DFT results

Compound & Symmetry & Case & Theory & Remark & Result & experiment \\
\hline
SrV3O8 & C2/m & (100) surface, 8.6 Å film & SOGGA & - & largest local magnetic moment (spin contribution) 0.799 Bohr magnetons & - \\
zirconium diiodide (ZrI$_{2}$) & - & 2D form & DFT-PBEsol & - & lattice constant a 3.691 angstrom; unit-cell parameter b 6.779 angstrom; vertical distance between the top and bottom atoms 4.345 angstrom & - \\
Cd$_{5}$Se$_{4}$Te & I-4 & neutral V$_{Se}$, 30-atom simulation cell & DD-r2SCANH+SOC & - & computed largest E$_{g}$ near the Fermi energy 2.128 eV; computed energy gap between occupied and unoccupied states 2.128 eV & CdSe0.8Te0.2 (alloy, P63mc): band gap = 1.56 eV (film, optical absorption) \\
CaRuPd2Ga4 & R-3m & neutral Ca vacancy, 32-atom cell & DFT-r2SCAN & - & density of electronic states g(E) within roughly 0.4 eV on either side of the Fermi level 0.382 states/eV per atom & - \\
Y$_{2}$Pt$_{2}$In intermetallic & P4/mbm & (100)-oriented surface, film thickness 3.8 Å & WC & - & electron work function 2.2 eV & - \\
Sc2CoSi2 & C2/m & neutral Sc vacancy (6-fold site), 30-atom cell & DFT-r2SCAN & - & average nearest-neighbor outward relaxation at the defect site -0.011 angstrom; largest host-atom relaxation distance 0.167 angstrom & - \\
Zr$_{4}$Cr$_{2}$Ti$_{5}$Mn intermetallic & Amm2 & - & HISS & - & V/N 17 Å³/atom & - \\
Cs$_{2}$GeSe$_{4}$ & C2/m & Ba$_{Cs}$ (site 2 of 2), 1/12 substitution & DFT-r2SCAN & - & substitution energy -0.5 eV & - \\
zirconium lead oxide ZrPbO$_{4}$ & I4$_{1}$/a & (110)-oriented surface, film thickness 3.7 Å & SOGGA & - & electron affinity (EA) 5.4 eV & - \\
Ru$_{3}$CuAl$_{6}$ intermetallic & Amm2 & neutral V$_{Al}$ (site 3 of 6), pure-element reservoirs, 30-atom supercell & MACE-MPA-0 (machine-learned potential) & - & formation energy E$_{f}$ 2.2 eV & - \\
Pt2AgGa & P4/mmm & Si substituting for Ga, 1 in 8 & DFT-PBEsol & - & density of electronic states g(E) within roughly 0.4 eV on either side of the Fermi level 0.256 states/eV per atom & - \\
ZrNi$_{5}$Al$_{4}$ intermetallic & P4/mmm & (110)-oriented surface, film thickness 4.1 Å & r2SCAN+rVV10 & doubtful & density of electronic states g(E) within roughly 0.2 eV on either side of the Fermi level 0.577 states/eV per atom & - \\